CrCo8 in I4/mmm, #139, uniaxial strain ∥ [100]: +2.4%
functional: MEAM (force field)
atomic volume: 11 A^3/atom

CsKZn2As2 in P-3m1
functional: B1WC
atomic volume: 28 A^3/atom

MgV2O2F8 in C2/m, #12, +2% biaxial strain parallel to (001)
functional: HSE06+D3
atomic volume: 15 A^3/atom

Sr2CdPBi in P2_1/m, #11
functional: r2SCAN
atomic volume: 33 A^3/atom

HfMoVS6 in P312, #149
functional: rev-vdW-DF2
atomic volume: 19 A^3/atom

HgCu5 in P-62m, #189
functional: PBEsol
atomic volume: 13 A^3/atom

Co2Pd2Cu3 in Imm2, #44, uniaxial strain ∥ [100]: +2%
functional: PBEsol
atomic volume: 12 A^3/atom

KAlTe2 in P4_2/m, #84
functional: PBEsol
atomic volume: 46 A^3/atom

Nb4Mo2Si3Ge in Amm2, #38
functional: r2SCAN
atomic volume: 16 A^3/atom

Hf3FeIr2 in P4/mmm, #123, -2.4% biaxial strain parallel to (001)
functional: SOGGA
atomic volume: 16 A^3/atom

Y6IrS12 in R-3, #148
functional: MACE-MPA-0 (machine-learned potential)
atomic volume: 23 A^3/atom

Sn6Se5S in P-62m
functional: r2SCAN
atomic volume: 27 A^3/atom

Ta5V2 in R-3m
functional: r2SCAN
atomic volume: 17 A^3/atom

Ca2HgSn in Fm-3m, #225
functional: PBEsol
atomic volume: 27 A^3/atom

ordered InSb0.5As0.5 in P-4m2, #115, uniaxial strain ∥ [110]: -0.5%
functional: SevenNet-l3i5+D3(BJ) (machine-learned potential)
atomic volume: 32 A^3/atom

YPd5Se in P4/mmm, #123, uniaxial strain ∥ [001]: +1.5%
functional: PBEsol
atomic volume: 17 A^3/atom

GaAl4BP6 in Cm, #8, uniaxial strain ∥ [010]: +3%
functional: PBEsol
atomic volume: 19 A^3/atom

Sb4Te3 in R-3m, #166
functional: r2SCAN+D3(BJ)
atomic volume: 32 A^3/atom
measured: volume 31.50 Å³/atom (293 K, diffraction)

In2ZrSe3 in P2_1/m, #11, +1.2% biaxial strain parallel to (010)
functional: rev-vdW-DF2
atomic volume: 28 A^3/atom

CoAu3In3Sn in Pmm2, #25, ferromagnetic (010) planes stacked antiferromagnetically
functional: PBEsol
atomic volume: 19 A^3/atom

CaCu2O3 in Cmmm, #65
functional: PBEsol
atomic volume: 12 A^3/atom

alpha-elemental tin
functional: r2SCAN
atomic volume: 35 A^3/atom
measured: volume 34.19 Å³/atom (diffraction)

RuCoSi in P4/nmm, #129
functional: LDA
remark: doubtful
atomic volume: 12 A^3/atom

tetragonal SrCuO2
functional: LDA+U
atomic volume: 13 A^3/atom